Computed values

Compound & Space group & expt. & Method & Remark & Result \\
\hline
NpNi4Pt & F-43m & - & r2SCAN meta-GGA & the magnetic order is undecided & largest atom-resolved magnetic moment 3.09 Bohr magnetons; saturation magnetisation μ_0M_s 0.19 T; abs(P(E$_{F}$)) 85 %; energy of the lowest non-ferromagnetic order relative to the ferromagnetic state 4 meV per magnetic atom \\
B$_{2}$Mn$_{5}$Si & I4/mcm & saturation moment per atom 0.7664 μB (polycrystal, 5 K, SQUID magnetometry) & r2SCAN meta-GGA & - & largest atom-resolved magnetic moment 2.39 Bohr magnetons; saturation magnetisation μ_0M_s 1.39 T; abs(P(E$_{F}$)) 44 %; energy of the lowest non-ferromagnetic order relative to the ferromagnetic state 56 meV per magnetic atom \\
La$_{3}$PtSi$_{3}$ & Imm2 & - & r2SCAN+rVV10 & the magnetic order is undecided & largest atom-resolved magnetic moment 0.10 Bohr magnetons; saturation magnetisation μ_0M_s 0.04 T; abs(P(E$_{F}$)) 26 % \\
Gd$_{2}$LiS$_{3}$ & C2/c & - & r2SCAN+rVV10 & - & largest atom-resolved magnetic moment 7.06 Bohr magnetons; saturation magnetisation μ_0M_s 0.00 T; abs(P(E$_{F}$)) 0.00 %; energy of the lowest non-ferromagnetic order relative to the ferromagnetic state -15 meV per magnetic atom \\
Co$_{4}$Pd$_{5}$ & I4/mmm & - & r2SCAN meta-GGA & - & largest atom-resolved magnetic moment 2.17 Bohr magnetons; saturation magnetisation μ_0M_s 0.93 T; abs(P(E$_{F}$)) 53 %; energy of the lowest non-ferromagnetic order relative to the ferromagnetic state 34 meV per magnetic atom \\
CrF$_{4}$Rb & P4/mbm & - & r2SCAN+U & - & largest atom-resolved magnetic moment 2.37 Bohr magnetons; saturation magnetisation μ_0M_s 0.00 T; energy of the lowest non-ferromagnetic order relative to the ferromagnetic state -10 meV per magnetic atom \\
Co$_{8}$Ni & I4/mmm & - & r2SCAN meta-GGA & - & largest atom-resolved magnetic moment 1.97 Bohr magnetons; saturation magnetisation μ_0M_s 1.87 T; abs(P(E$_{F}$)) 63 %; energy of the lowest non-ferromagnetic order relative to the ferromagnetic state 201 meV per magnetic atom \\
UOs2 & P63/mmc & - & r2SCAN meta-GGA & - & largest atom-resolved magnetic moment 1.81 Bohr magnetons; saturation magnetisation μ_0M_s 0.38 T; abs(P(E$_{F}$)) 12 %; energy of the lowest non-ferromagnetic order relative to the ferromagnetic state 31 meV per magnetic atom \\
HfN$_{2}$Sc & P6$_{3}$/mmc & - & r2SCAN+rVV10 & the magnetic order is undecided & largest atom-resolved magnetic moment 0.06 Bohr magnetons; saturation magnetisation μ_0M_s 0.05 T; abs(P(E$_{F}$)) 21 % \\
Pu$_{3}$Sb$_{4}$ & I$\bar{4}$3d & - & r2SCAN+rVV10 & - & largest atom-resolved magnetic moment 4.95 Bohr magnetons; saturation magnetisation μ_0M_s 0.00 T; abs(P(E$_{F}$)) 0.00 %; energy of the lowest non-ferromagnetic order relative to the ferromagnetic state -69 meV per magnetic atom \\
CaFeLaMnO$_{6}$ & Pc & - & r2SCAN+U & - & largest atom-resolved magnetic moment 3.92 Bohr magnetons; saturation magnetisation μ_0M_s 0.82 T; energy of the lowest non-ferromagnetic order relative to the ferromagnetic state 18 meV per magnetic atom \\
double perovskite Ca$_{2}$FeO$_{6}$Re & - & ordered moment 4.2 μB (monoclinic double perovskite, low-temperature phase 2, for Fe, 2 K, neutron powder diffraction), saturation moment per atom 0.22 μB (double perovskite, 4.2 K, at 5 T) & r2SCAN meta-GGA & - & largest atom-resolved magnetic moment 3.73 Bohr magnetons; saturation magnetisation μ_0M_s 0.31 T; abs(P(E$_{F}$)) 100 %; energy of the lowest non-ferromagnetic order relative to the ferromagnetic state 29 meV per magnetic atom \\
Ca$_{3}$EuO$_{4}$ & R$\bar{3}$m & - & r2SCAN+rVV10 & the magnetic order is undecided & largest atom-resolved magnetic moment 6.61 Bohr magnetons; saturation magnetisation μ_0M_s 0.72 T; abs(P(E$_{F}$)) 100 %; energy of the lowest non-ferromagnetic order relative to the ferromagnetic state 0.0 meV per magnetic atom \\
O$_{48}$Sc$_{23}$TcY$_{8}$ & P2 & - & PBE0 & the magnetic order is undecided & largest atom-resolved magnetic moment 1.24 Bohr magnetons; saturation magnetisation μ_0M_s 0.02 T \\
MnNi4 & I4/m & Ni0.8Mn0.2 (alloy): ordered moment 0.98 μB (for Mn, 96 K, in 20 kOe field, neutron diffuse scattering), saturation moment per atom 0.43 μB (96 K, at elevated temperature, not extrapolated to 0 K, magnetization) & GGA-PBEsol & - & largest atom-resolved magnetic moment 2.61 Bohr magnetons; saturation magnetisation μ_0M_s 0.00 T; abs(P(E$_{F}$)) 0.00 %; energy of the lowest non-ferromagnetic order relative to the ferromagnetic state -73 meV per magnetic atom \\
double perovskite MoCoBa$_{2}$O$_{6}$ & - & ordered moment 2 μB (for Co, 4 K, neutron diffraction) & r2SCAN meta-GGA & - & largest atom-resolved magnetic moment 2.60 Bohr magnetons; saturation magnetisation μ_0M_s 0.00 T; energy of the lowest non-ferromagnetic order relative to the ferromagnetic state -16 meV per magnetic atom \\